10H-silicon carbide (space group P3m1, No. 156), uniaxial ε_[1-100] = +2%, ε⊥ = 0 | PBE | hole mass (harmonic mean over directions) 0.570 m_e | energy relative to the unstrained cell 6.126 meV/atom | uniaxial stress, positive in tension 9.317 GPa; vs experiment: unstrained SiC (phase not stated): hole mass 1 m_e (mean value)
PZT 50/50 (space group Pmm2, No. 25), external pressure of 5 GPa | HSEsol (remark: doubtful: the result may have an error that comes from the set-up or the analysis) | computed band gap 3.36 eV
V3Al9Ge (space group P63/mmc) | PBE | volume 15.8 Å³/atom
zincblende SiGe | PBE | energy relative to the R3m structure 2.08 meV/atom
Mg3Pb (space group P6_3/mmc, No. 194), cell parameters taken from Mg3Ge | PBEsol | mean distance to the nearest neighbour 2.933 Å | mean distance from the Pb site to its 9 nearest neighbours 3.050 Å
ScCrMn (space group Amm2, No. 38) | PBE | lattice constant a 8.003 Å | lattice constant b 4.998 Å | lattice constant c 8.631 Å
magnesium aluminate (space group R3m, No. 160) | PBEsol | volume 9.5 Å³/atom; vs experiment: MgAl2O4 (Fd-3m): volume 9.87 Å³/atom (diffraction)
HfZrTiN3 (space group Imm2, No. 44), +1.6% strain applied along the [100] axis | r2SCAN | lattice constant a 3.211 Å | lattice constant b 4.457 Å | lattice constant c 9.419 Å | density 8.861 g/cm³ | mean distance to the nearest neighbour 2.216 Å | shortest distance from Zr to its first shell of neighbours 2.229 Å
InGaP2 (space group P3m1, No. 156), (0001) in-plane biaxial strain of -2.4% | PBEsol | lowest optical phonon at the zone centre (negative if imaginary) 60.46 cm⁻¹
water (space group P4_2nm, No. 102) | rSCAN | hole mass (harmonic mean over directions) 2.295 m_e
Al3AsSb2 (space group P3m1), +1.5% shear strain between [0001] and [1-100] | r2SCAN+rVV10 | energy relative to the unstrained cell 0.596 meV/atom | shear stress 0.470 GPa
Ge3Si7 (space group R3m, No. 160), (0001) in-plane biaxial strain of +2% | Tersoff (force field) | energy relative to the unstrained cell 10.39 meV/atom | mean in-plane stress, positive in tension 3.887 GPa